Simulation summary

At the SOGGA level, Al₄Co₁₀NiPt (space group Imm2, #44) (-4.5% strain along the [100] axis, no transverse cell relaxation) shows a net magnetic moment μ of 0.79 μB/atom.
According to HSE, AuCo₂PdPt₄ (space group P4mm, #99) has a net magnetic moment μ of 0.71 μB/atom.
At the DFT-LDA level, Mo₂Ru₅ (space group R-3m, #166) shows a calculated bandgap of 0.00 eV.
In the lab, Cu2FeS4Si (Pmn21) shows an ordered moment of 2.9 μB (for Fe, give or take 0.1, at 2 K, by neutron diffraction, on a powder). At the PBEsol+U level, Cu₂FeS₄Si (space group Pmn2₁, #31) (AFM ↑↑↓↓) shows a maximum local spin moment of 3.301 μB.
At the GGA-PBEsol level, CdLi₂S₂SiTe₂ (space group C2, #5) (at the lattice parameters of Li₂ZnSiS₂Te₂) shows a B_0 of 44 GPa.
According to r²SCAN, PbSn₂Te₅Zn₂ (space group I4mm, #107) has an average volume per atom of 29.7 Å³/atom.
At the MACE-MPA-0 (machine-learned potential) level, IrPdSi₂ (space group Pmc2₁, #26) shows a B_0 of 170 GPa.
At the r²SCAN level, Ba2UMnS6 (space group Fm-3m) shows an average volume per atom of 25.0 Å³/atom.
At the GW (G₀W₀@r2SCAN) level, C₄H₁₂Br₄FeP (space group F-43m, #216) (under 0.5 GPa pressure) shows a calculated bandgap of 4.36 eV.
At the HSE12 level, CaCuO₂ (space group Cmmm, #65) (under 12 GPa pressure) (remark: doubtful) shows a calculated E_g (direct) of 0.607 eV.
At the r²SCAN level, Na₂O₄ScTi (space group P2/m, #10) ((001) in-plane biaxial strain of +2.4%) shows a net magnetic moment μ of 0.12 μB/atom.
At the HSE level, CoPd₂ (space group Cmcm, #63) (spin spiral with a rotation angle of 90°) shows a net magnetic moment μ of 0.00 μB/atom.
According to PET-OMAD-S (machine-learned potential), CGa₂LaOs₂ (space group P4/mmm, #123) has a formation energy per atom of -0.27 eV per atom.
At the HSE06+D3 level, Br₂Cl₂Ge (space group C2/c, #15) shows a calculated E_g (direct) of 4.856 eV.
According to HSE, InAlPSb (space group P-4m2) (on the lattice of InGaPSb) has a calculated E_g (direct) of 0.958 eV.
At the M11-L level, As₂B₅PSb₂ (space group I-4m2, #119) shows a directional harmonic mean hole mass ⟨1/m_h*⟩⁻¹ of 0.237 mₑ.
According to HSE, BaFeO₆Se (space group C2, #5) (spin spiral with a rotation angle of 90°) has a net magnetic moment μ of 0.00 μB/atom.
In experiments on unstrained CuGaTe2 (chalcopyrite, I-42d), the band gap is 1.24 eV. At the r²SCAN level, chalcopyrite CuGaTe2 (space group I-42d) (+1% uniaxial strain along [110], other dimensions held) shows a calculated bandgap of 0.67 eV.
According to PET-OMat-S (machine-learned potential), AgAuMn (space group I4mm, #107) has an average volume per atom of 16.9 Å³/atom.
At the MACE-MPA-0 (machine-learned potential) level, AgInTe₂ (space group P3m1, #156) ((0001) in-plane biaxial strain of -1.6%) shows an energy difference ΔE with respect to the unstrained lattice of 3.510 meV/atom and an average in-plane stress (tensile positive) of -1.022 GPa.
Experiment gives Cu2In (P63/mmc) a formation enthalpy of -24 kJ/mol (η). At the LAK level, Ni2In-type Cu₂In (remark: doubtful: it includes the strain energy of another functional's geometry) shows a formation energy per atom of 0.10 eV per atom.
At the r²SCAN level, Cd₂MgSSe₂ (space group Cm, #8) shows a CBM effective mass of 0.17 mₑ.
According to r2SCAN50, NaHoO2 (space group R-3m) has a maximum local spin moment of 3.947 μB.
In experiments on PbV2O6 (Pnma), the bulk modulus is 86.1 GPa (synchrotron powder X-ray diffraction under pressure in neon). According to MACE-MPA-0 (machine-learned potential), PbV2O6 (space group P-31m) has a B_0 of 95 GPa.
At the HSE level, CaP₂S₄ (space group I4/m, #87) (at the lattice parameters of CaB₂S₄) shows a calculated bandgap of 0.00 eV.
At the PET-OMat-S (machine-learned potential) level, Sr2Fe2BiPN (space group Cm) shows an average volume per atom of 20.7 Å³/atom.
According to r²SCAN, Co₂Si₂Ta (space group I4/mmm, #139) ((100) in-plane biaxial strain of +1.2%) has a length of lattice vector c of 9.781 Å, a crystal density of 9.334 g/cm^3, a mean nearest-neighbour distance of 2.322 Å, a distance from tantalum to the closest atom in its first coordination shell of 2.793 Å, a maximum first-shell Ta–neighbour separation r_max of 3.060 Å and a strain component in the direction normal to (100) of -1.024 %.
In the lab, unstrained MgTi2O5 (Cmcm) shows a band gap of 3.6 eV (298 K). At the GFN1-xTB (tight binding) level, karrooite (MgTi2O5) (space group Cmcm) (-0.8% biaxial strain in the (010) plane) shows a calculated bandgap of 1.80 eV.
According to optB88-vdW, Al₃CoHf₃Pt₂ (space group P-62m, #189) has a formation energy per atom of -0.91 eV per atom.
At the r²SCAN level, Li2HgGeS2Se2 (space group Fmm2) (+1% biaxial strain in the (001) plane) (remark: doubtful) shows a directional harmonic mean hole mass ⟨1/m_h*⟩⁻¹ of 0.591 mₑ.
According to DFT-LDA, Rb2TaSBr5 (space group I4mm) (remark: doubtful: it includes the strain energy of another functional's geometry) has a formation energy per atom of -1.55 eV per atom.
According to r2SCAN-L, CoFe₂Mn₄Ni₃Pd₂ (space group I4mm, #107) has a net magnetic moment μ of 2.08 μB/atom.